{"formula": "LiAlH4", "sg": "I41/a", "xc": "HSE06 hybrid DFT", "theoretical band gap [eV]": 5.02}
{"formula": "ThNi2H2(11-20) surface", "sg": "#191", "case": "no spin", "xc": "r2SCAN+rVV10", "work function [eV]": 3.71}
{"formula": "GdRu2P2(001) surface", "sg": "#139", "xc": "PET-MAD (on structures that it relaxed, not DFT)", "barrier to splitting gaseous H2 by a learned potential, which relaxed the structures [eV]": 0.14, "barrier to splitting adsorbed H2 by a learned potential, which relaxed the structures [eV]": 0.30}
{"formula": "orthorhombic calcium hafnium oxide", "xc": "r2SCAN meta-GGA", "electronic permittivity by r2SCAN": 4.09}
{"formula": "LuSF", "sg": "#129", "xc": "r2SCAN meta-GGA", "energy of formation [eV per atom]": -3.22}
{"formula": "RhBe", "sg": "Pm-3m", "xc": "DFT (PBE)", "net moment [μB per atom]": 0.00}
{"formula": "Na16WMo7O32", "sg": "#215", "case": "Na self-interstitial (Na_i)", "xc": "r2SCAN meta-GGA", "binding energy of one added Na atom [eV]": -1.97, "voltage for one added Na atom [V]": -1.97, "volume that one added Na atom takes up [Å³]": 21.0, "change of the cell's net moment with one Na atom added [μB]": 1, "voltage at which the first Na enters [V]": -1.97}
{"formula": "rock-salt YN", "sg": "Fm-3m", "xc": "DFT (PBE)", "density [g/cm³]": 5.79, "cohesive energy [eV/atom]": 6.43, "experiment": "density 5.89 g/cm³ (X-ray density), cohesive energy 1197 kJ/mol (heats of formation)"}
{"formula": "Zr2Co", "sg": "I4/mcm", "xc": "r2SCAN meta-GGA", "volume [Å³ per atom]": 18.4, "experiment": "volume 18.62 Å³/atom (diffraction)"}
{"formula": "Si: the Si(001) surface with 1 P and 1 H added, and 3 Si removed, structure 102b30", "xc": "Our DFT code (PBEsol)", "energy from the start [eV]": -2.55}
{"formula": "HfTiN2", "sg": "P63/mmc", "xc": "r2SCAN meta-GGA", "density [g/cm³]": 9.88, "energy above competing phases [meV/atom]": 51, "cohesive energy [eV/atom]": 7.03, "states at Fermi level [per eV per atom]": 0.03}
{"formula": "SmCu4Al8", "sg": "#139", "xc": "r2SCAN meta-GGA", "energy of formation [eV per atom]": -0.35}
{"formula": "PdAl12", "sg": "#65", "case": "compare: mixture", "xc": "LDA against the same mixture", "energy in LDA above the mixture of its competing phases [meV per atom]": 37}
{"formula": "fourfold-coordinated vacancy next to Al and Mg in polar HfO2 at Δμ(O) = −2 eV", "xc": "VASP (PBEsol, Makov-Payne)", "depth of the first electron [eV]": 0.641, "optical depth of the first electron [eV]": 1.71, "correlation energy U [eV]": 0.148}
{"formula": "Pt3Sn/Re/Ir(111) system at a strain of +2% and a temperature of 50 °C", "xc": "Our DFT code (PBE)", "d-band centre [eV]": -3.01, "lowest exchange energy with the second layer [eV]": 1.28, "CO adsorption energy [eV]": -0.942, "M-CO stretch of atop CO [cm⁻¹]": 436, "C-O stretch of atop CO [cm⁻¹]": 2049}
{"formula": "Li2InGaS4", "sg": "P21", "case": "interstitial Li", "xc": "r2SCAN meta-GGA", "binding energy of one added Li atom [eV]": -0.06, "voltage for one added Li atom [V]": -0.06, "volume that one added Li atom takes up [Å³]": 11.9, "change of the cell's net moment with one Li atom added [μB]": 1, "voltage at which the first Li enters [V]": -0.06}
{"formula": "SrCd2I6", "sg": "#162", "xc": "DD-RSH-CAM with spin-orbit coupling", "theoretical excess of the least direct gap over the band gap by DD-RSH-CAM [eV]": 0.00}
{"formula": "Heusler Co2TiSi", "xc": "r2SCAN meta-GGA", "energy of the cheapest swap of two unlike atoms [eV]": 2.72}
{"formula": "iridium diboride", "sg": "#59", "xc": "r2SCAN+rVV10", "density [g/cm³]": 12.50, "cohesive energy [eV/atom]": 6.84, "states at Fermi level [per eV per atom]": 0.26}
{"formula": "Ga-doped Ge (10^20.22 cm⁻³) grown at 800 °C", "xc": "HSE (25% exact exchange in Si, 33% in Ge) defect energies with mass action", "remark": "in holes, at the solubility limit", "log10 of the doping limit per cm³": 20.64}
{"formula": "Y2Pd6B", "sg": "#225", "case": "H in an interstitial position (H_i)", "xc": "r2SCAN meta-GGA", "binding energy of one added H atom [eV]": -0.48, "volume that one added H atom takes up [Å³]": 3.2, "change of the cell's net moment with one H atom added [μB]": 0.00}
{"formula": "MoS2: monolayer MoS2 with 3 H added and 1 S removed, structure 5e11c7", "xc": "Our DFT code (PBEsol)", "energy from the start [eV]": 0.43}
{"formula": "Th2Rh2Pb", "sg": "#127", "xc": "r2SCAN meta-GGA", "volume [Å³ per atom]": 23.3}
{"formula": "LiNb2CS2", "sg": "#164", "xc": "r2SCAN meta-GGA", "volume [Å³ per atom]": 14.4}
{"formula": "Sm3Sc3IrPd2", "sg": "#189", "xc": "r2SCAN meta-GGA", "remark": "4f moments left out", "net moment [μB per atom]": 0.00}
{"formula": "Li-doped CdTe (10^17.75 cm⁻³) grown at 1000 °C with an anion share of 1", "xc": "Our DFT code (r2SCAN)", "remark": "in holes, at the solubility limit", "log10 of the doping limit per cm³": 20.40}
{"formula": "potassium nitrite", "sg": "#44", "xc": "HSE06 hybrid DFT", "theoretical band gap [eV]": 4.48}
{"formula": "rock-salt VN", "sg": "Fm-3m", "xc": "r2SCAN+rVV10", "volume [Å³ per atom]": 8.9, "experiment": "volume 8.79 Å³/atom (diffraction)"}
{"formula": "caesium hexafluoroplatinate(IV)", "sg": "#225", "xc": "PBE0", "net moment [μB per atom]": 0.00}
{"formula": "crystal of ZnTe with arsenic doping of 10^20.2 per cm³, thermally annealed at 500 °C following 1000 °C growth at anion share 0.23 under hydrogen at 10^−1 bar", "xc": "HSE (33% exact exchange) defect energies in mass action", "log10 of the holes per cm³": 20.02}
{"formula": "MgZnO2", "sg": "#152", "xc": "r2SCAN+rVV10", "density [g/cm³]": 5.35, "energy above competing phases [meV/atom]": 36, "cohesive energy [eV/atom]": 4.61}
{"formula": "sodium metagallate", "sg": "#166", "xc": "DFT (PBEsol)", "net moment [μB per atom]": 0.00}